Mg4InNbO8 [F-43m] by r2SCAN meta-GGA (remark: without LO-TO splitting) -> top zone-centre optical mode 796 1/cm
ZrNbCr4 [F-43m] by HSE06 hybrid DFT -> lowest q = 0 optical phonon frequency ν$_{opt}$ (minus sign if imaginary) 198.1 1/cm
TiPd [P4/nmm] by PET-OMat-S (machine-learned potential) -> V/N 16.0 Å3/atom; vs lab value: TiPd (Pm-3m): volume = 16.08 Å³/atom (diffraction)
Nb$_{5}$Cr [Cmmm], at 20 GPa by DFT (PBEsol) -> lowest q = 0 optical phonon frequency ν$_{opt}$ (minus sign if imaginary) 131.6 1/cm
rock-salt ZrC [Fm-3m], +2% uniaxial strain along [111], other dimensions held by rev-vdW-DF2 (remark: without LO-TO splitting) -> top zone-centre optical mode 421 1/cm; vs lab value: unstrained ZrC (Fm-3m): zone-centre TO phonon = 13 THz (zone-centre optical mode, TO and LO not distinguished)
ordered MgS$_{0.25}$Se$_{0.5}$Te$_{0.25}$ [P-4m2], -0.8% uniaxial strain along [110] by DFT (PBEsol) -> static ε$_{r}$ 7.5
ScWN$_{3}$ [Pm] by EV93 -> electron band mass 0.27 m₀
ScGaO$_{3}$ [R32] by LDA (VWN) (remark: doubtful) -> hole conductivity effective mass (directional harmonic mean) 1.391 m₀
Ru$_{7}$Ir [Cmm2] by TM -> density of states within about 0.2 eV of the Fermi energy 0.784 states/eV per atom
Ni$_{5}$SbTe$_{2}$ [I4/mmm] by SOGGA (remark: doubtful: it includes the strain energy of another functional's geometry) -> formation energy -0.21 eV per atom
W2Ru3Ag3 [Amm2], on the lattice of W2Ru3Ir3 by r2SCAN meta-GGA -> density of states within about 0.2 eV of the Fermi energy 0.587 states/eV per atom
ordered LiGaSe$_{1.5}$Te$_{0.5}$ [C2] by DD-PBE0 -> theoretical VBM–CBM gap 3.10 eV
SrHfO$_{3}$ [R-3], +2% biaxial strain in the (0001) plane, other dimensions held by DFT (PBEsol) -> static ε$_{r}$ 14.8; vs lab value: unstrained SrHfO3 (Pnma): static permittivity = 28 (single crystal)
Al$_{2}$GaB$_{6}$ [R-3m] by PET-MAD-S 1.6 (machine-learned potential) -> Hill-averaged shear modulus G$_{H}$ 123.5 GPa, polycrystalline Young's modulus (Hill) 302.4 GPa, frequency of the highest optical mode at Γ in the computed cell 927.4 1/cm, mixing energy relative to AlB$_{2}$ and GaB$_{2}$ in the P6/mmm structure 29.30 meV per atom, ν (Hill average) 0.225
Sc5C3N [P63mc] by r2SCAN meta-GGA -> V/N 15.6 Å3/atom
laitakarite (Bi$_{4}$Se$_{3}$), +3% biaxial strain in the (0001) plane, other dimensions held by r²SCAN+D3(BJ) -> E$_{strain}$ 17.48 meV per atom, average of the two in-plane principal stresses (tension taken as positive) 2.858 GPa